zinc-blende HgSe (F-43m), +1.5% biaxial strain in the (001) plane / MACE-MPA-0 (machine-learned potential) (remark: without LO-TO splitting) / maximum zone-center phonon frequency (no LO-TO splitting) 104 1/cm; vs observed: unstrained HgSe (F-43m): highest zone-centre phonon 132 cm⁻¹ (far-infrared reflectivity)
Heusler ScCu2In (Fm-3m) / PBE / mass density 7.171 g/cm³ / ⟨d$_{NN}$⟩ 2.784 angstrom / unit cell dimension a 6.429 angstrom / Cu-site bond length averaged over the 8 nearest neighbours 2.784 angstrom; vs observed: a = 6.362 Å (MnCu2Al type)
BaCuGaP$_{2}$ (I$\bar{4}$m2, no. 119) / PBE / unit cell dimension a 3.967 angstrom / lattice constant c 13.29 angstrom / mass density 5.280 g/cm³ / ⟨d$_{NN}$⟩ 2.643 angstrom / shortest Ga nearest-neighbour distance 2.462 angstrom / longest Ga–neighbour distance in the first coordination sphere 2.462 angstrom
AuMn$_{2}$NiPb$_{2}$ (R3m, no. 160) / PBE / density of states N(E) averaged over approximately E$_{F}$ ± 0.2 eV 0.491 states/eV per atom / spin polarisation in the vicinity of the Fermi level -5.54 % / maximum site-projected spin moment 3.955 Bohr magnetons
CdGe$_{2}$HgSr$_{4}$ (R$\bar{3}$m, no. 166), (11$\bar{2}$0) biaxial strain, ε = -1% / SevenNet-l3i5 (machine-learned potential) / atomic volume 30 A^3/atom
O$_{6}$PbSrTi$_{2}$ (P4/mmm, no. 123), at p = 6 GPa / r2SCAN / unit cell dimension a 3.882 angstrom / lattice constant c 7.770 angstrom / mass density 6.901 g/cm³ / ⟨d$_{NN}$⟩ 2.097 angstrom / shortest O nearest-neighbour distance 1.929 angstrom / longest O–neighbour distance in the first coordination sphere 1.956 angstrom
MoSi$_{8}$Ti$_{4}$W$_{3}$ (Pm, no. 6), biaxially strained by +1.6% in the (010) plane, cell otherwise fixed / SevenNet-l3i5 (machine-learned potential) / strain energy 9.823 meV atom⁻¹ / mean in-plane stress σ$_{∥}$ (positive = tensile) 6.480 GPa
BaPbTi2O6 (I4mm), -1% biaxial strain in the (110) plane / SevenNet-0 (machine-learned potential) / strain energy 0.855 meV atom⁻¹ / mean in-plane stress σ$_{∥}$ (positive = tensile) -0.958 GPa
InS, atomically thin sheet, lattice parameters set to InSe values / PBEsol (remark: without LO-TO splitting) / maximum zone-center phonon frequency (no LO-TO splitting) 266 1/cm
SSe$_{7}$W$_{4}$ (Cm, no. 8), (001) biaxial strain, ε = -3% / mBJ / calculated smallest valence-to-conduction band gap at the same k-point 1.217 eV
MoNbO$_{5}$ (I4mm, no. 107) / PBEsol / density of states N(E) averaged over approximately E$_{F}$ ± 0.2 eV 0.276 states/eV per atom
CoCu3 (Cmmm) / PBE / density of states N(E) averaged over approximately E$_{F}$ ± 0.2 eV 0.679 states/eV per atom / average electron speed at the Fermi level 3.450 10⁵ m/s / spin polarisation in the vicinity of the Fermi level -48.46 % / maximum site-projected spin moment 1.331 Bohr magnetons